{"compound": "rhombohedral ordered Ba0.5Sr0.5Ni3", "space_group": "R-3m, no. 166", "system": "at 6 GPa", "method": "PET-OMat-S (machine-learned potential)", "mean atomic volume [Å³/atom]": 17.5}
{"compound": "trigonal SrRhO6I", "space_group": "P312, no. 149", "method": "M11-L", "theoretical direct band gap [eV]": 3.243}
{"compound": "tetragonal ordered CdS0.8Se0.2", "space_group": "I4/m, no. 87", "system": "-2% uniaxial strain along [001]", "method": "HSE03", "theoretical VBM–CBM gap [eV]": 0.70}
{"compound": "HfZrS2Te2", "system": "sheet, +0.5% uniaxial strain in its plane, at right angles to a shortest lattice vector", "method": "DFT (r2SCAN)", "lattice constant a [angstrom]": 3.808, "lattice parameter b [angstrom]": 6.632, "mean nearest-neighbour distance [angstrom]": 2.659, "geometric thickness (center to center of the outermost atoms) [angstrom]": 3.748, "minimum first-shell distance around S [angstrom]": 2.535, "distance from sulfur to the furthest atom in its first coordination sphere [angstrom]": 2.586}
{"compound": "tetragonal Zr2NbSb", "space_group": "P4/mmm, no. 123", "method": "hybrid DFT (HSE06)", "remark": "doubtful: it includes the strain energy of another functional's geometry", "heat of formation [eV per atom]": -0.49}
{"compound": "monoclinic Mg2SnZnO4", "space_group": "P2/m, no. 10", "system": "at 4 GPa", "method": "M06-SX", "theoretical direct band gap [eV]": 2.315}
{"compound": "orthorhombic Ca3LuNP2", "space_group": "Immm, no. 71", "method": "r²SCAN+rVV10", "hole conductivity effective mass (directional harmonic mean) [mₑ]": 0.264}
{"compound": "orthorhombic HfO3", "space_group": "Cmcm, no. 63", "system": "-0.5% biaxial strain in the (010) plane", "method": "optB88-vdW", "theoretical VBM–CBM gap [eV]": 2.89}
{"compound": "orthorhombic CaMn2C2", "space_group": "Fddd, no. 70", "system": "spins ferromagnetic", "method": "DFT-PBEsol", "net spin moment [μ_B/atom]": 0.31}
{"compound": "NaLiCuF6", "space_group": "P-31m", "method": "DFT (r2SCAN)", "density of states within about 0.4 eV of the Fermi energy [states/eV per atom]": 0.417, "spin polarisation near the Fermi level [%]": -2.99, "largest local spin magnetic moment μ_spin [μB]": 1.079}
{"compound": "HTT La2NiO4", "method": "hybrid DFT (HSE06)", "largest local spin magnetic moment μ_spin [μB]": 1.651, "measured": "La2NiO4 (phase not stated): ordered moment = 1.68 μB (for Ni, neutron diffraction)"}
{"compound": "cubic TiAg", "space_group": "Fd-3m, no. 227", "method": "DFT-PBEsol", "remark": "doubtful: the cell isn't fully relaxed", "mean atomic volume [Å³/atom]": 16.9, "measured": "TiAg (P4/mmm): volume = 17.17 Å³/atom (diffraction)"}
{"compound": "Nb6FeBi2", "space_group": "P-62m", "method": "HSEsol+SOC", "density of states within about 0.2 eV of the Fermi energy [states/eV per atom]": 0.584}
{"compound": "hexagonal HfN", "space_group": "P63/mmc, no. 194", "system": "-1.5% uniaxial strain along [0001]", "method": "DFT-PBEsol", "density of states within about 0.2 eV of the Fermi energy [states/eV per atom]": 0.241, "strain energy [meV/atom]": 4.611, "σ (uniaxial, tension positive) [GPa]": -8.299}
{"compound": "rhombohedral MnZrF6", "space_group": "R-3, no. 148", "method": "CHGNet 0.3.0 (machine-learned potential)", "mean atomic volume [Å³/atom]": 18.1}
{"compound": "trigonal WGeSi2O8", "space_group": "P3, no. 143", "method": "DFT (r2SCAN)", "mean atomic volume [Å³/atom]": 17.9}